First-principles data

CsNaMg2As2 [P4mm] by PBE0 → compression modulus 21 GPa
zinc-blende mercury(II) sulfide, +0.5% uniaxial strain along [001] by BLYP → volume 29.1 Å³ per atom; vs experiment: unstrained HgS (F-43m): volume = 25.05 Å³/atom (diffraction)
SrLa2Al2 [Cmmm] by vdW-DF-C09 → calculated electronic band gap 0.00 eV
Co3CuN [Pm-3m] by HSE12 → net magnetic moment μ 1.13 μ_B/atom
LaAgOSe [P4/nmm] by MACE-MPA-0 (machine-learned potential) (remark: without LO-TO splitting) → top zone-centre optical mode 423 cm-1
NbAg3Au [Cm] by r2SCAN+SOC → volume 17.3 Å³ per atom
GaAlB2N4 [Cm] by GGA-PBEsol → lowest Γ-point phonon frequency excluding acoustic modes (imaginary reported as negative) 197.1 cm-1, average electronic part of the relative permittivity 5.210, long-wavelength index of refraction (isotropic average) 2.283
Sc4P3N [Pm-3m] by PET-OMat-S (machine-learned potential) → θD from the mean sound velocity 564.3 K
Ce3Ni2O6 [I4/mmm] by r2SCAN meta-GGA → DOS within ~0.4 eV of EF 0.630 states/eV per atom, DOS spin polarization near EF 88.53 %, maximum atom-resolved spin moment 0.834 μB
Cs2KI3 [P-3m1] by DFT-LDA → CBM effective mass 0.30 mₑ
Sr7MgSi4 [P-43m] by Hartree-Fock (remark: doubtful: it includes the strain energy of another functional's geometry) → energy of mixing ΔE_mix (reference states: Mg2Si and Sr2Si, both in space group Fm-3m) 69.59 meV atom⁻¹
In2Ga2P2SbAs [P2] by GGA-PBEsol → volume 25.4 Å³ per atom
Ta2CO [P-3m1] by SevenNet-l3i5 (machine-learned potential) → enthalpy of formation -0.78 eV atom⁻¹
BaPdH2 [R-3m] by HSE06 hybrid DFT → calculated electronic band gap 1.58 eV
Rb2AuH5 [I4mm], +2.4% biaxial strain in the (001) plane by HISS+SOC (remark: without LO-TO splitting) → top zone-centre optical mode 2151 cm-1
LuCo2Ge2 [I4/mmm], -1.5% uniaxial strain along [001] by GGA-PBEsol → calculated electronic band gap 0.00 eV
SrPbWMoO8 [I-4] by PET-OMat-S (machine-learned potential) → compression modulus 64 GPa
ZrTaSi2 [P2_1/m] by HISS → calculated electronic band gap 0.00 eV
Si3GeSn2 [P3m1] by HSE06 hybrid DFT → single-crystal elastic constant C33 150.2 GPa, single-crystal elastic constant C44 42.37 GPa, VRH Poisson's ratio 0.223, Vickers hardness predicted by an empirical model 7.137 GPa, longitudinal wave speed cL in a polycrystal 5.527 km/s, transverse sound velocity vt of the polycrystalline aggregate 3.302 km/s
Li3Ga [Fm-3m] by WC → volume 16.0 Å³ per atom
CsLiZnS2 [I-4m2] by DFT-LDA → volume 21.2 Å³ per atom
boron thiophosphate [I222] by PET-OMat-S+D3(BJ) (machine-learned potential) → volume 21.3 Å³ per atom; vs experiment: volume = 22.15 Å³/atom (diffraction)
In5NP3As [Imm2] by r2SCAN+D3(BJ) → enthalpy of formation -0.23 eV atom⁻¹
GaAlAsBi [P3m1] by r2SCAN meta-GGA → Hill shear modulus 32.64 GPa, isotropic Young's modulus in the Voigt–Reuss–Hill (VRH) scheme 82.02 GPa, single-crystal elastic constant C11 105.6 GPa, single-crystal elastic constant C12 37.98 GPa, single-crystal elastic constant C13 24.25 GPa, single-crystal elastic constant C33 121.0 GPa